Calculated properties

Compound  Symmetry  Case  Method  Remark  Result  observed
NbN  Fm-3m  on the lattice of HfN  PW91  -  density of states within about 0.2 eV of the Fermi energy 0.568 states/eV per atom; Hill-averaged shear modulus GH 95.81 GPa; Young's modulus E in the Hill approximation 250.4 GPa; second-order elastic constant C11 428.7 GPa; second-order elastic constant C12 109.6 GPa; second-order elastic constant C44 67.22 GPa  unstrained NbN (Fm-3m): shear modulus 165 GPa (Voigt average of elastic constants measured by neutron scattering), C11 608 GPa (295 K, neutron scattering), C12 134 GPa (295 K, neutron scattering), C44 117 GPa (295 K, neutron scattering); unstrained NbN (cubic, Fm-3m): Young's modulus 360 GPa (298 K)
TiSiO4  P-3m1, trigonal  -  BLYP  -  effective mass of electrons 1.21 mₑ  -
PbHg2STe2  P3m1, trigonal  -  LDA  without LO-TO splitting  highest Γ-point phonon frequency 169 1/cm  -
CuPt-ordered InGaAs2  R3m, rhombohedral  -  PBEsol  -  unit-cell parameter a 4.161 Å; unit cell dimension c 20.43 Å; mass per unit volume 5.437 g/cc; nearest-neighbor distance averaged over all atoms 2.506 Å; min. In–1NN distance 2.587 Å; longest center-to-vertex distance in the In coordination polyhedron 2.630 Å  -
PdCo5  P-6m2  +1.2% biaxial strain in the (11-20) plane  PET-OMat-S (machine-learned potential)  -  E(ε) − E(0) 3.440 meV atom⁻¹; ⟨σ∥⟩ (tension positive) 3.889 GPa  -
CoCu2  Fm-3m, cubic  -  PET-OMat-S (machine-learned potential)  without LO-TO splitting  highest Γ-point phonon frequency 250 1/cm  -
B1 ZrN  -  -0.75% axial strain in the [001] direction  PBEsol  -  volume per atom 11.8 A^3/atom  unstrained ZrN (Fm-3m): volume 11.99 Å³/atom (diffraction)
GaAl5P6  Pm, monoclinic  -  HSE06@PBE  -  computed lowest direct band-gap energy E_dir 2.294 eV  -
BaH2  Pnma  -  PBE  -  computed lowest direct band-gap energy E_dir 3.351 eV  -
CuGa2SnN4  P-6m2, hexagonal  -  PET-MAD-S 1.6 (machine-learned potential)  -  volume per atom 12.0 A^3/atom  -
HgZn4Se4Te  Imm2, orthorhombic  -1.2% (001) biaxial strain  r2SCAN  -  effective mass of electrons 0.09 mₑ  -
HfCrC  P3m1, trigonal  fixed HfMoC cell  revPBE  -  computed band gap 0.00 eV  -
Sb5AlP6  Pm  -  WC  -  computed band gap 0.00 eV  -
tetrataenite (NiFe)  -  optimized from a Cmmm geometry  EAM (force field)  -  relative energy E_rel vs. the CsCl-type polymorph -57.76 meV atom⁻¹  -
wurtzite LiI  -  -  GW (G₀W₀@PBE)  -  computed lowest direct band-gap energy E_dir 6.391 eV  LiI (P63mc): optical gap 6.12 eV (film, exciton spectrum)
RuNb4VN6  P3m1, trigonal  -  PET-OMat-S (machine-learned potential)  -  enthalpy of formation -0.69 eV per atom  -
In6NSb5  P-4m2  -  PET-OMat-S (machine-learned potential)  -  Hill-averaged shear modulus GH 18.52 GPa; Young's modulus E in the Hill approximation 48.44 GPa; second-order elastic constant C11 69.80 GPa; second-order elastic constant C12 24.65 GPa; second-order elastic constant C13 33.56 GPa; second-order elastic constant C33 55.38 GPa  -
Co2NiAg  R3m, rhombohedral  -  EAM (force field)  -  second-order elastic constant C44 38.88 GPa; νH 0.352; longitudinal sound speed in the polycrystalline material 4.697 km/s; polycrystalline transverse sound velocity 2.244 km/s; Debye temperature from elastic constants 320.6 K  -
Sn7Si5  P3m1, trigonal  -2% (0001) biaxial strain  PBEsol  doubtful  E(ε) − E(0) 7.512 meV atom⁻¹  -
TiSiC2  P3m1, trigonal  P3m1 ordering, 38% unlike pairs  PET-OMat-S (machine-learned potential)  -  Hill-averaged shear modulus GH 81.21 GPa; Young's modulus E in the Hill approximation 211.2 GPa; maximum zone-centre vibrational frequency of the computational cell 788.6 1/cm; energy relative to the P63mc ordering -43.95 meV atom⁻¹  -
InGaO3  R3c  +1.5% uniaxial strain along [0001]  r2SCAN  doubtful  hole effective mass mh* harmonically averaged over directions 1.495 mₑ  -
Ca4SbB3O10  Cm  -  PBE  -  average first-shell bond length around the Ca site 2.429 Å  -
Ru2CuAl6  C2/m  -  r2SCAN  -  unit-cell parameter a 8.951 Å; b 3.131 Å; unit cell dimension c 9.450 Å; mass per unit volume 5.723 g/cc; nearest-neighbor distance averaged over all atoms 2.574 Å; β angle of the conventional unit cell 110.5 degrees  -
HCl  I4mm, tetragonal  -  HSE06@PBE  -  computed band gap 6.74 eV  -
TiWMo2Si8  I-4m2, tetragonal  -  PET-OMAD-S (machine-learned potential)  -  lowest optical-branch frequency at the BZ center (negative for an imaginary mode) 158.2 1/cm  -
Pt3Ge5S3Se5  -  two-dimensional crystal  PBEsol  -  E_vac − EF 4.26 eV  -
Fe  I4/mmm, tetragonal  +2% (001) biaxial strain  PBE  -  volume per atom 11.0 A^3/atom  unstrained Fe (Im-3m): volume 11.73 Å³/atom (diffraction)
SrAl2ZrO6  I-42m  at 5 GPa  PBEsol  -  unit-cell parameter a 5.143 Å; unit cell dimension c 7.460 Å; mass per unit volume 5.535 g/cc; nearest-neighbor distance averaged over all atoms 1.964 Å  -
Ti3AlGe  Pm-3m, cubic  -  r2SCAN  -  density of states within about 0.2 eV of the Fermi energy 0.878 states/eV per atom  -
W3MoSe8  Imm2  -0.5% biaxial strain in the (001) plane  PBE+D3(BJ)  -  unit-cell parameter a 3.264 Å; b 25.41 Å; unit cell dimension c 5.690 Å; mass per unit volume 9.002 g/cc; nearest-neighbor distance averaged over all atoms 2.531 Å; min. Se–1NN distance 2.526 Å  -
HgZn3S2Se2  Cm, monoclinic  -  PBEsol  -  volume per atom 22.1 A^3/atom  -
Mo3Ru3Al5  Cm  -2.4% biaxial strain in the (001) plane  LDA  -  density of states within about 0.4 eV of the Fermi energy 0.689 states/eV per atom; E(ε) − E(0) 14.36 meV atom⁻¹; ⟨σ∥⟩ (tension positive) -7.124 GPa  -